| Compound | Space group | System | experiment | Functional | Result |
|---|---|---|---|---|---|
| CoFe | #166 | - | CoFe (Pm-3m): saturation moment per atom = 2.5 μB (0 K) | revPBE | magnetization M 2.03 μB/atom |
| ordered Ge<sub>0.5</sub>Si<sub>2.5</sub>N<sub>4</sub> | #216 | - | - | HSE06@PBE | calculated smallest valence-to-conduction band gap at the same k-point 4.871 eV |
| AlC<sub>6</sub>Ta<sub>8</sub>Zr | #187 | (0001) biaxial strain, ε = +1.6% | - | SevenNet-l3i5 (machine-learned potential) | elastic strain energy 6.833 meV/atom; average in-plane stress (σ<sub>xx</sub> + σ<sub>yy</sub>)/2 (tensile > 0) 5.028 GPa |
| MoS<sub>4</sub>Sn | #8 | - | - | optB88-vdW | calculated energy gap 0.00 eV |
| Pb2HfTiO6 | P4mm | - | - | r2SCAN | calculated smallest valence-to-conduction band gap at the same k-point 3.290 eV |
| fcc Co | - | - | volume = 11.13 Å³/atom (291 K, diffraction) | AM05 | V/N 10.3 Å^3/atom |
| ordered W<sub>0.5</sub>Mo<sub>0.5</sub>O<sub>2</sub> | #65 | - | - | PBE | first-shell W bond distance (max.) 2.040 Å |
| GeSi<sub>4</sub>Sn | #156 | +0.75% uniaxial strain parallel to [1-100] | - | PBE | calculated smallest valence-to-conduction band gap at the same k-point 0.167 eV |
| GeN<sub>8</sub>PbSi<sub>4</sub> | #6 | - | - | PBEsol | V/N 11.8 Å^3/atom |
| Cd<sub>3</sub>Hg<sub>2</sub>S<sub>3</sub>Se<sub>2</sub> | #160 | - | - | PBE | V/N 27.8 Å^3/atom |
| FeHfO<sub>6</sub>Sr<sub>2</sub> | #225 | - | - | PBEsol | magnetization M 0.20 μB/atom |
| La4NiGa12 | Im-3m | - | - | PBE | formation energy per atom -0.55 eV/atom |